Calculated properties

hexagonal CaHOBr (P6_3mc, no. 186)
functional: DFT-PBEsol
remark: without LO-TO splitting
maximum zone-center phonon frequency (no LO-TO splitting): 3563 1/cm

hexagonal Nb5AlC2 (P-6m2, no. 187)
functional: PET-OMAD-S (machine-learned potential)
remark: without LO-TO splitting
maximum zone-center phonon frequency (no LO-TO splitting): 649 1/cm

tetragonal W2IrPt (P4/mmm, no. 123)
functional: PET-OMAD-S (machine-learned potential)
remark: without LO-TO splitting
maximum zone-center phonon frequency (no LO-TO splitting): 175 1/cm

Mg4Te3S (Cm)
functional: DFT-HSE06
remark: without LO-TO splitting
maximum zone-center phonon frequency (no LO-TO splitting): 309 1/cm

hexagonal WMoVC3 (P-6, no. 174)
functional: PET-OMat-S (machine-learned potential)
remark: without LO-TO splitting
maximum zone-center phonon frequency (no LO-TO splitting): 660 1/cm

orthorhombic ScGe2 (Cmcm, no. 63), ε_[001] = +3.6%, uniaxial
functional: DFT (LDA)
remark: without LO-TO splitting
maximum zone-center phonon frequency (no LO-TO splitting): 273 1/cm

rhombohedral La2CoSn (R3m, no. 160), +0.8% biaxial strain parallel to (11-20)
functional: DFT-PBEsol
remark: without LO-TO splitting
maximum zone-center phonon frequency (no LO-TO splitting): 191 1/cm

tetragonal AgPt (P4/nmm, no. 129)
functional: HSE12
remark: without LO-TO splitting
maximum zone-center phonon frequency (no LO-TO splitting): 180 1/cm

Ti2AlN MAX phase, ε_[1-100] = +1%, uniaxial
functional: MACE-MPA-0 (machine-learned potential)
remark: without LO-TO splitting
maximum zone-center phonon frequency (no LO-TO splitting): 511 1/cm

rhombohedral ordered Sb1.5As2.5Ga (R3m, no. 160)
functional: MACE-MPA-0 (machine-learned potential)
remark: without LO-TO splitting
maximum zone-center phonon frequency (no LO-TO splitting): 225 1/cm

Ca3Au2 (P-3m1)
functional: PET-MAD-S 1.6 (machine-learned potential)
remark: without LO-TO splitting
maximum zone-center phonon frequency (no LO-TO splitting): 192 1/cm

Sn2Si3C4Ge (I-4m2)
functional: DFT-HSE06
remark: without LO-TO splitting
maximum zone-center phonon frequency (no LO-TO splitting): 749 1/cm

tetragonal Pb4GeTe5 (I4/mmm, no. 139)
functional: DFT-PBEsol
remark: without LO-TO splitting
maximum zone-center phonon frequency (no LO-TO splitting): 127 1/cm

orthorhombic Ba2SnO4 (Pbam, no. 55), lattice fixed to that of Ba2PtO4
functional: DFT-r2SCAN
remark: without LO-TO splitting
maximum zone-center phonon frequency (no LO-TO splitting): 605 1/cm

Ru3Zn (P4/mmm), on the lattice of Co3Zn
functional: MACE-MPA-0 (machine-learned potential)
remark: without LO-TO splitting
maximum zone-center phonon frequency (no LO-TO splitting): 368 1/cm

trigonal ordered Cs0.5Rb1.5KAs (P3m1, no. 156), ε_[0001] = -1%, uniaxial
functional: DFT-r2SCAN
remark: without LO-TO splitting
maximum zone-center phonon frequency (no LO-TO splitting): 126 1/cm

Y2N (R-3m)
functional: HSE06+D3(BJ)
remark: without LO-TO splitting
maximum zone-center phonon frequency (no LO-TO splitting): 404 1/cm

monoclinic NiC2N2SeS (Cm, no. 8)
functional: r2SCAN+rVV10
remark: without LO-TO splitting
maximum zone-center phonon frequency (no LO-TO splitting): 2195 1/cm

monoclinic KTl2InBr4 (P2/m, no. 10)
functional: PET-MAD-S 1.6 (machine-learned potential)
remark: without LO-TO splitting
maximum zone-center phonon frequency (no LO-TO splitting): 119 1/cm

tetragonal V4RhAu3 (I4/mmm, no. 139), lattice fixed to that of Ta4RhAu3
functional: DFT-PBEsol
remark: without LO-TO splitting
maximum zone-center phonon frequency (no LO-TO splitting): 186 1/cm

WS2 (P63mc), on the lattice of SnS2
functional: r2SCAN+rVV10
remark: without LO-TO splitting
maximum zone-center phonon frequency (no LO-TO splitting): 328 1/cm
observed: WS2 (P63/mmc): highest zone-centre phonon 438 cm⁻¹ (at 300 K, by infrared reflectance, on a pressed pellet)

monoclinic K2SrZn2S4 (C2/m, no. 12)
functional: DFT-HSE06
remark: without LO-TO splitting
maximum zone-center phonon frequency (no LO-TO splitting): 324 1/cm

tetragonal WGe2 (I4/mmm, no. 139), +1% biaxial strain parallel to (001)
functional: DFT-PBEsol
remark: without LO-TO splitting
maximum zone-center phonon frequency (no LO-TO splitting): 269 1/cm

orthorhombic Ca2Co4B4ON (Cmmm, no. 65), ε_[100] = +1.2%, uniaxial
functional: CHGNet 0.3.0 (machine-learned potential)
remark: without LO-TO splitting
maximum zone-center phonon frequency (no LO-TO splitting): 1108 1/cm

hexagonal AgCuAl2O4 (P-6m2, no. 187), -1.2% biaxial strain parallel to (0001)
functional: DFT-r2SCAN
remark: without LO-TO splitting
maximum zone-center phonon frequency (no LO-TO splitting): 850 1/cm

wurtzite ZnTe (P63mc), +1.5% uniaxial strain along [11-20], other dimensions held
functional: DFT-PBEsol
remark: without LO-TO splitting
maximum zone-center phonon frequency (no LO-TO splitting): 180 1/cm
observed: unstrained ZnTe (zinc blende, F-43m): highest zone-centre phonon 177 cm⁻¹ (single crystal, 300 K, off-resonance Raman)

InGaBi2S2 (Cm)
functional: HSE06+D3(BJ)
remark: without LO-TO splitting
maximum zone-center phonon frequency (no LO-TO splitting): 297 1/cm

orthorhombic Ca3YLu2Rh6 (Cmmm, no. 65)
functional: PET-OMat-S (machine-learned potential)
remark: without LO-TO splitting
maximum zone-center phonon frequency (no LO-TO splitting): 225 1/cm

cubic Ca3NF3 (Pm-3m, no. 221)
functional: PET-MAD-S 1.6 (machine-learned potential)
remark: without LO-TO splitting
maximum zone-center phonon frequency (no LO-TO splitting): 378 1/cm

tetragonal TaFe2Rh (I4/mmm, no. 139)
functional: MACE-MPA-0 (machine-learned potential)
remark: without LO-TO splitting
maximum zone-center phonon frequency (no LO-TO splitting): 181 1/cm

orthorhombic Ti6Mn3TlIn2 (Cmmm, no. 65)
functional: DFT-PBEsol
remark: without LO-TO splitting
maximum zone-center phonon frequency (no LO-TO splitting): 304 1/cm

Mo4S3SeTe4 (P3m1), +1.6% biaxial strain in the (0001) plane
functional: r2SCAN+rVV10
remark: without LO-TO splitting
maximum zone-center phonon frequency (no LO-TO splitting): 421 1/cm